With GGA-PBEsol, we obtain for Sc2Nb2AuCu [Cm, no. 8] a formation energy from the elements of -0.13 eV atom⁻¹.

Calculations on NiZnTi2O6 [R3, no. 146] with SevenNet-0 (machine-learned potential) yield a G_VRH of 52.59 GPa, a Young's modulus (Voigt–Reuss–Hill average) of 141.9 GPa, an elastic modulus C11 of 263.8 GPa, an elastic modulus C12 of 139.9 GPa, an elastic modulus C13 of 101.8 GPa and an elastic modulus C33 of 212.9 GPa.

Calculations on SbVSe4 [P63/mmc, no. 194] (-3.6% biaxial strain parallel to (0001)) with PBE+D3(BJ) yield a volume per atom of 21.3 A^3/atom.

With GGA-PBEsol, we obtain for CsLuS2 [P63/mmc, no. 194] (-1.5% biaxial strain parallel to (0001)) a strain energy of 4.059 meV/atom and a mean biaxial stress (tension positive) of -1.550 GPa.

With GGA-PBE, we obtain for Sr2HfSnO6 [P4/mmm, no. 123] a calculated E_g (direct) of 3.134 eV.

Calculations on Ba2ScTaO6 [Pmm2, no. 25] (-1.5% uniaxial strain parallel to [100]) with GGA-PBE yield a calculated E_g (direct) of 1.631 eV. Measurements on unstrained Ba2ScTaO6 (Fm-3m) find a band gap of 4.66 eV (powder, diffuse reflectance).

With optB88-vdW, we obtain for TaWS4 [P-6m2] (-1% biaxial strain in the (0001) plane) a DOS near E_F (about ±0.2 eV) of 0.396 states/eV per atom, a strain energy of 3.432 meV/atom and a mean biaxial stress (tension positive) of -2.864 GPa.

With GW (G0W0@PBE), we obtain for 4H diamond (C) [P63/mmc, no. 194] a calculated band gap of 5.79 eV. Experiment gives C (diamond, Fd-3m) a band gap of 5.45 eV (298 K).

With SevenNet-l3i5+D3(BJ) (machine-learned potential), we obtain for HgZnSSe [R3m, no. 160] a lowest zone-centre optic mode frequency (negative when imaginary) of 32.96 1/cm.

With GGA-PBEsol, we obtain for CaF2 [Fm-3m] (-1% biaxial strain in the (001) plane) a lowest zone-centre optic mode frequency (negative when imaginary) of 263.3 1/cm.

Calculations on MoW2O9 [Cmmm, no. 65] (+1.5% uniaxial strain parallel to [001]) with PBE0 yield a calculated band gap of 1.93 eV.

With LDA, we obtain for TiMg [P4/mmm, no. 123] (remark: doubtful) a volume per atom of 17.8 A^3/atom.

Calculations on Co3NiSi4 [R3] (+2% biaxial strain in the (11-20) plane) with GGA-PBEsol yield a DOS near E_F (about ±0.2 eV) of 0.406 states/eV per atom and a mean biaxial stress (tension positive) of 7.874 GPa.

With GGA-PBE, we obtain for MgCdZn2O4 [Pm, no. 6] (+3% biaxial strain parallel to (100)) a strain energy of 5.581 meV/atom and a mean biaxial stress (tension positive) of 2.180 GPa.

With GGA-PBEsol, we obtain for t-ZrO2 (-2.25% uniaxial strain parallel to [110]) a volume per atom of 11.0 A^3/atom. As measured, unstrained ZrO2 (P42/nmc) has a volume of 11.13 Å³/atom (diffraction).

Calculations on InGa3As3Sb [Cm] with PBE+D3 yield a volume per atom of 26.1 A^3/atom.

Calculations on ordered Sn2.25Ge0.75O4 [C222, no. 21] with MACE-MPA-0 (machine-learned potential) yield a G_VRH of 20.47 GPa, a Young's modulus (Voigt–Reuss–Hill average) of 55.28 GPa, a ν_H of 0.350, a polycrystalline longitudinal sound velocity of 3.907 km/s, a shear sound speed (polycrystalline) of 1.877 km/s and a Debye temperature (elastic) of 250.7 K.

With GGA-PBE, we obtain for PdPtS2 [P-3m1] a volume per atom of 16.9 A^3/atom.

Calculations on SiO2 [P6322, no. 182] (under biaxial strain of +2.4% in the (10-10) plane, other dimensions fixed) with Vashishta (force field) yield a strain energy of 4.443 meV/atom and a mean biaxial stress (tension positive) of 1.861 GPa.

Calculations on CuInSe2 [P-4m2, no. 115] (-1% biaxial strain parallel to (001)) with GGA-PBEsol yield a lowest zone-centre optic mode frequency (negative when imaginary) of 50.44 1/cm.

With optB88-vdW, we obtain for CuF [Fm-3m, no. 225] a DOS near E_F (about ±0.2 eV) of 1.214 states/eV per atom and an avg. Fermi velocity v_F of 1.473 10⁵ m/s.

Calculations on Pt3Pd4NiSi8 [Pm, no. 6] (at a pressure of 12 GPa) with LDA yield a volume per atom of 13.4 A^3/atom.

With GW (G0W0@PBE), we obtain for wurtzite ZnO [P63mc, no. 186] a calculated band gap of 1.78 eV. In experiments on it, the band gap is 3.37 eV (powder, 10 K, photoluminescence).

With LDA, we obtain for cubic SrZrO3 [Pm-3m] a compression modulus of 176 GPa. As measured, SrZrO3 (Pnma) has a bulk modulus of 157 GPa (powder, quoted from McKnight et al. and Knight and Bull).